(100)-oriented zirconium(IV) oxide surface (space group Pca21, #29), 8.0 Å thick film by HSE06@PBE → theoretical E_gap 5.6 eV [measured: bulk ZrO2 (phase not stated): band gap = 5.6 eV (nominal reported gap)]
antifluorite Na2S (space group Fm-3m), neutral S vacancy, 48-atom cell, Na-rich by GGA-PBE → energy of formation 0.8 eV
WTiSe2Te2 (space group P-6m2, #187), neutral F(i) center, 24-atom supercell by DFT-LDA → density of states within about 0.4 eV of the Fermi energy 0.486 states/eV per atom
(11-20)-oriented MgZnO2 surface (space group P3m1, #156), 8.2 Å thick film by GGA-PBEsol → theoretical E_gap 2.0 eV [measured: Mg0.5Zn0.5O (alloy): band gap = 4.5 eV (film, metastable solid solution)]
HfTiSi4 (space group P21/m, #11), neutral V(Hf) center, 24-atom supercell by r2SCAN meta-GGA → density of states within about 0.4 eV of the Fermi energy 0.279 states/eV per atom
(110)-oriented HfCu surface (space group Pm-3m, #221), 4.5 Å thick film by GGA-PBEsol → surface energy 1.9 J m⁻²
HfSnS4 (space group P-3m1, #164), Bi(Sn) center, 1/4 substitution by PBE+D3(BJ) → ΔE_sub 1.3 eV
HfTiSi2 (space group Pmc21, #26), vanadium atom occupying a Ti lattice site, 1/8 substitution by AM05 → density of states within about 0.4 eV of the Fermi energy 0.392 states/eV per atom
barium triselenide (space group P-421m, #113), neutral Se(i) center, 32-atom supercell by optB88-vdW → theoretical max. energy gap near EF 0.546 eV, theoretical energy of the lowest unoccupied state relative to the highest occupied state 0.546 eV [measured: undoped BaSe3 (P-421m): band gap = 1.6 eV (powder, optical absorption edge)]
HfZrBr2Cl6 (space group P1, #1) by PBE0 (remark: doubtful: it includes the strain energy of another functional's geometry) → mixing enthalpy with respect to P2 HfZrCl8 and P2 HfZrBr8 0.224 meV per atom
(110)-oriented NbRu2Al surface (space group P4/mmm, #123), 6.5 Å thick film by GGA-PBEsol → density of states within about 0.2 eV of the Fermi energy 0.748 states/eV per atom
SnGeSiN4 (space group P21/m), (010) surface, 7.8 Å film by HSE06+D3(BJ) → theoretical E_gap 1.2 eV